Calculated properties

1. NiAs-type MoN (space group P63/mmc), +1% uniaxial strain along [1-100]: GGA-PBE (remark: doubtful: the k-mesh, or the interpolation on it, may be too coarse) density of states within about 0.2 eV of the Fermi level 0.478 states/eV per atom, mean Fermi velocity 6.787 10⁵ m/s
2. cubic LuTbMn4 (space group F-43m, #216): GGA-PBE (remark: doubtful) density of states within about 0.2 eV of the Fermi level 1.285 states/eV per atom, spin polarisation near the Fermi level 35.09 %, largest spin moment on one atom 6.927 μB
3. orthorhombic FeBiBr (space group Pmn21, #31), at the lattice parameters of FeBiI: GGA-PBE density of states within about 0.2 eV of the Fermi level 0.959 states/eV per atom, spin polarisation near the Fermi level -51.43 %, largest spin moment on one atom 2.294 μB
4. monoclinic Co2Ag2In3Al3 (space group Pm, #6): GGA-PBEsol (remark: doubtful) density of states within about 0.2 eV of the Fermi level 0.332 states/eV per atom
5. A15 V3Pb: GGA-PBEsol density of states within about 0.2 eV of the Fermi level 1.363 states/eV per atom
6. orthorhombic NbOS (space group Cmmm, #65): DFT-LDA density of states within about 0.2 eV of the Fermi level 0.554 states/eV per atom
7. monoclinic RuRhCo2 (space group Cm, #8), biaxial ε∥ = -1%, (010) plane: GGA-PBE density of states within about 0.2 eV of the Fermi level 1.284 states/eV per atom, mean Fermi velocity 2.733 10⁵ m/s, spin polarisation near the Fermi level 0.80 %, largest spin moment on one atom 1.397 μB, energy relative to the unstrained cell 3.313 meV/atom, mean in-plane stress, positive in tension -4.169 GPa
8. PbTi2HfO6 (space group P4/mmm): rSCAN density of states within about 0.2 eV of the Fermi level 0.264 states/eV per atom
9. trigonal Nb2O3Se (space group P3m1, #156), +3% (0001) biaxial strain, out-of-plane dimension fixed: PBE+D3(BJ) density of states within about 0.2 eV of the Fermi level 0.998 states/eV per atom, energy relative to the unstrained cell 31.02 meV/atom, mean in-plane stress, positive in tension 11.33 GPa
10. tetragonal CuMnAs (space group P4/nmm, #129): GGA-PBE density of states within about 0.2 eV of the Fermi level 0.290 states/eV per atom, largest spin moment on one atom 3.409 μB; vs measured: CuMnAs (tetragonal Cu2Sb type, P4/nmm): ordered moment = 3.6 μB (film, for Mn, 300 K, neutron diffraction)
11. TiMoN2 (space group P-6m2): GGA-PBE density of states within about 0.2 eV of the Fermi level 0.576 states/eV per atom, mean Fermi velocity 2.697 10⁵ m/s
12. monoclinic W2MoGe2Si4 (space group Cm, #8): TPSS density of states within about 0.2 eV of the Fermi level 0.112 states/eV per atom